DFT results

r²SCAN run on Ba₂SrC₄N₂ (space group P2₁/c) finished: bulk modulus B0 = 58 GPa
r2SCAN+rVV10 run on Tl₂SnTe₃ (space group Immm) finished: atomic volume = 31.9 Å^3/atom
r2SCAN+rVV10 run on Mg₂Sn₂AsP₃ (space group C2) finished: shear modulus μ = 28 GPa, Young's modulus of elasticity = 73 GPa
r2SCAN+U run on HfV3O8 (space group Pc) finished: bulk modulus B0 = 198 GPa
r²SCAN run on CaTa2SbO3N3 (space group R3) finished: formation energy = -1.76 eV per atom
PBEsol run on LiNb3 (space group P4/mmm) finished: bulk modulus B0 = 58 GPa
the Boltzmann equation for a metal (r2SCAN, scaled by Ziman's formula, with PBEsol's spin-orbit correction) run on RbZn₂Sb₂ (space group I4/mmm), spin-orbit: if heavy finished: phonon-limited resistivity at 77 K from the Ziman formula (r2SCAN, including any spin-orbit correction) = 7.70 micro-ohm cm
r²SCAN run on Li₂Al₂Sb₂O₉ (space group P3̄c1), no spin finished: bulk modulus B0 = 178 GPa
r²SCAN run on LiZn₅Sn₅VN₁₂ (space group Pc) finished: atomic volume = 13.1 Å^3/atom
r2SCAN+rVV10 run on SnBi₃Sb₆ (space group R3̄m) finished: formation energy = 0.00 eV per atom
HSE06 run on Tl2CdSiTe4 (space group I-42m) finished: calculated energy gap = 1.06 eV
HSE06 run on Cd₂ZnAs₂ (space group I4₁/acd) finished: calculated minimum direct band gap = 0.42 eV
HSE06 run on TlPb₂Br₅ (space group I4/mcm) finished: calculated minimum direct band gap = 3.77 eV
PBEsol run on RhTe₂ (space group Pnma) finished: atomic volume = 23.3 Å^3/atom [experimental value: RhTe2 (Pa-3): volume 22.27 Å³/atom (diffraction)]
r²SCAN run on columbite-type ZnV₂O₆ finished: atomic volume = 10.0 Å^3/atom [experimental value: ZnV2O6 (C2): volume 11.07 Å³/atom (diffraction)]
the Bethe-Salpeter equation for an X-ray absorption spectrum (on r2SCAN's bands) run on NO₂F (space group C2/c) finished: Bethe–Salpeter F 1s photoabsorption cross section at the lowest-energy peak = 4.16 Mb